formula & space group & case & theory & remark & enthalpy of formation [eV/atom] & measured \\
\hline
orthorhombic CoCu & Pmmn & - & PBE & doubtful: it includes the strain energy of another functional's geometry & 0.14 & - \\
AgTlTe & Pnma & - & rev-vdW-DF2 & doubtful: it includes the strain energy of another functional's geometry & -0.18 & formation enthalpy -64 kJ/mol (at 298 K, by electromotive force measurements) \\
trigonal B$_{2}$PSb & P3m1 & - & PBEsol & - & 0.14 & - \\
trigonal Al$_{3}$NPAs & P3m1 & - & LDA & - & -0.64 & - \\
Pb2SnHfO6 & P4/mmm & - & PBE & - & -1.94 & - \\
hexagonal TiNbAlC & P$\bar{6}$m2 & - & PBE & doubtful: it includes the strain energy of another functional's geometry & -0.68 & - \\
hexagonal MoW$_{6}$Co & P$\bar{6}$m2 & - & PBEsol & - & 0.45 & - \\
rhombohedral TiNbCN & R3m & - & PBE & doubtful: it includes the strain energy of another functional's geometry & -1.09 & - \\
cubic Mn$_{3}$Ni$_{5}$ & Im$\bar{3}$m & - & PET-OMat-S (machine-learned potential) & - & -0.03 & - \\
ScYGa2N4 & Pm & - & PBEsol & - & -1.07 & - \\
orthorhombic InSb & Immm & - & SCAN & doubtful: it includes the strain energy of another functional's geometry & -0.03 & InSb (zincblende, F-43m): formation enthalpy -29.3 kJ/mol (298 K) \\
hexagonal IrNiGe & P6$_{3}$/mmc & - & r2SCAN & - & -0.13 & - \\
orthorhombic Zr$_{2}$N$_{2}$ClBr & Pmm2 & - & PET-OMat-S+D3(BJ) (machine-learned potential) & - & -1.92 & - \\
tetragonal CuAuRe$_{2}$O$_{8}$ & I$\bar{4}$ & - & PBE & doubtful: it includes the strain energy of another functional's geometry & -1.10 & - \\
monoclinic CoNi$_{2}$Cu & P2/m & - & r2SCAN & doubtful: it includes the strain energy of another functional's geometry & 0.09 & - \\
monoclinic Ba$_{2}$BiTaO$_{6}$ & - & - & PBEsol & - & -2.63 & - \\
K3GdF6 & P21/c & - & PBE+U & - & -3.58 & - \\
orthorhombic Ni$_{4}$NbZrSi$_{4}$ & Cmmm & - & MACE-MPA-0 (machine-learned potential) & - & -0.70 & - \\
tetragonal Sr$_{3}$ZrRuO$_{7}$ & I4mm & - & r2SCAN+D3(BJ) & - & -2.87 & - \\
orthorhombic Ba$_{10}$InAl$_{10}$Sn & Pmm2 & - & PBEsol & - & -0.35 & - \\
trigonal Nd$_{2}$Pr$_{2}$Cr$_{2}$As$_{5}$ & P$\bar{3}$m1 & - & PBE & - & -1.05 & - \\
orthorhombic InLi$_{3}$S$_{2}$ & Cmme & - & SCAN & doubtful: it includes the strain energy of another functional's geometry & -0.86 & - \\
Ce2RuInO6 & P4/mmm & - & PBEsol & doubtful & -1.99 & - \\
orthorhombic Be$_{2}$SnSiN$_{4}$ & Ama2 & - & LDA & - & -0.95 & - \\
monoclinic In$_{3}$Ga$_{3}$P$_{2}$As$_{4}$ & Pm & - & MACE-MPA-0 (machine-learned potential) & - & -0.29 & - \\
monoclinic ordered CdS$_{0.5}$Se$_{0.5}$ & Cm & - & r2SCAN & - & -0.77 & - \\
hexagonal MnBC & P$\bar{6}$m2 & - & PBE & doubtful & 0.08 & - \\
tetragonal GeSb$_{2}$Se$_{4}$ & I$\bar{4}$m2 & - & PBEsol & - & -0.18 & - \\
Cu2CrF5 & C2/c & - & PBE+U & - & -2.06 & - \\
monoclinic HfTaN & Pm & Pm atomic arrangement with 50% mixed pairs & MACE-MPA-0 (machine-learned potential) & - & -1.10 & - \\
tetragonal RuCo$_{2}$Ni & P4/mmm & - & WC & not the ground state; doubtful: it includes the strain energy of another functional's geometry & 0.14 & - \\
cubic Ce$_{3}$Sn & Pm$\bar{3}$m & - & r2SCAN & doubtful: it includes the strain energy of another functional's geometry & -0.47 & - \\